Q: What does r²SCAN give for the (001) tetragonal tetrapalladium sulfide surface (#114) (11.1 Å thin film)?
A: The surface energy is 1.38 J/m².

Task: estimate the PBE result for orthorhombic Ge2N2O (#36).
Answer: theoretical band gap 2.83 eV

Task: estimate the SevenNet-l3i5 (machine-learned potential) result for rhombohedral TaNbCN (#160).
Answer: energy of formation -0.80 eV per atom

Experimentally, MgO (Fm-3m) has an electron affinity of 0.85 eV.
Q: What does PBE give for the (110) surface of MgO (Fm-3m) (8.9 Å film)?
A: The electron affinity is 2.54 eV.

Q: What does SCAN give for a two-dimensional structure of monoclinic In2SeS (#6) (1L)?
A: The electron affinity is 4.32 eV.

Task: estimate the PBE result for the (001) orthorhombic SiGe surface (#51) (film thickness: 16.8 Å, termination: H).
Answer: electron affinity 3.80 eV

Q: What does PBE give for the (11-20) surface of NiAs2O6 (P-31m) (7.3 Å film)?
A: The mean distance to the nearest neighbour is 1.820 Å, the distance between the film's outermost nuclei is 6.942 Å and the shortest distance between two atoms is 1.741 Å.

Q: What does r²SCAN give for the (001) surface of Ge (P43212) (9.0 Å film, hydrogen-capped)?
A: The electron affinity is 3.72 eV.

Task: estimate the WC result for the (110) cubic MoTi surface (#221) (8.8 Å thin film).
Answer: theoretical band gap 0.00 eV

Task: estimate the PBEsol result for the (100) monoclinic Sc2InN3 surface (#12) (13.6 Å thin film).
Answer: surface energy 1.06 J/m²

Task: estimate the PBE result for the (11-20) CuPt-type InAlP2 surface (4.0 Å thin film).
Answer: ionization potential 5.76 eV

Task: estimate the vdW-DF-cx result for a two-dimensional structure of hexagonal boron nitride (#187) (1L).
Answer: energy of formation -1.28 eV per atom

Q: What does LDA give for rhombohedral Au6AsPS6 (#146) (remark: doubtful: it includes the strain energy of another functional's geometry)?
A: The energy of mixing from Au3PS3 and Au3AsS3 in the R3c structure is 1.026 meV/atom.

Q: What does HSE06 give for tetragonal Cs2MnH5F (#107) (remark: doubtful: it includes the strain energy of another functional's geometry)?
A: The energy of mixing from Cs2MnF6 and Cs2MnH6 in the Fm-3m structure is -21.12 meV/atom.

Q: What does LDA give for the (110) orthorhombic MnCoNi2 surface (#47) (7.9 Å thin film) (remark: not the ground state)?
A: The surface energy is 2.64 J/m².

Task: estimate the PBEsol result for a substitutional F impurity at the O site (F(O)) (site 4 of 4) in monoclinic CuGaW2O8 (#3) (1/16 substitution).
Answer: lattice constant a 4.599 Å, lattice constant b 5.618 Å, lattice constant c 4.984 Å, mean distance from the doped site to its 3 nearest neighbours 2.130 Å and change in volume per atom 0.951 %

Q: What does PBEsol give for a substitutional Pb impurity at the As site (Pb(As)) (3-fold site) in monoclinic RbLaAl2As2 (#6) (1/8 substitution) (remark: doubtful: it includes the strain energy of another functional's geometry)?
A: The substitution energy is 1.34 eV.

Q: What does PBEsol give for the (010) monoclinic TiVO4 surface (#7) (4.6 Å thin film)?
A: The net moment is 0.17 μB per atom.

Task: estimate the PBE result for the (10-10) surface of TiSi (P63/mmc) (5.9 Å film) (remark: doubtful).
Answer: density of states within about 0.2 eV of the Fermi level 0.411 states/eV per atom

Q: What does PBE give for the (001) monoclinic GeSi4 surface (#12) (film thickness: 8.3 Å, termination: H)?
A: The distance between the film's outermost nuclei other than H is 6.974 Å and the shortest distance between two atoms other than H is 2.358 Å.

Task: estimate the PET-OMat-S (machine-learned potential) result for Ti2Cu (I4/mmm).
Answer: volume 15.4 Å³ per atom

Q: What does PBE give for 1T-platinum diselenide?
A: The density of states at the Fermi level is 0.259 states/eV per atom and the mean Fermi velocity is 4.050 10⁵ m/s.

In the lab, CdSe (phase not stated) shows an ionisation energy of 6.62 eV (single crystal, (110) face, 1x1 surface).
Task: estimate the PBE0@PBE result for the (110) sphalerite-type cadmium selenide surface (4.3 Å thin film).
Answer: ionization potential 6.65 eV

As measured, Ga2AlN3 (alloy, P63mc) has a band gap of 4.09 eV (film, photoluminescence peak).
Task: estimate the HSE06+D3(BJ) result for a neutral missing Al atom (v(Al)) in hexagonal Ga2AlN3 (#186) (supercell of 48 atoms) (remark: doubtful).
Answer: theoretical widest gap near the Fermi level 1.294 eV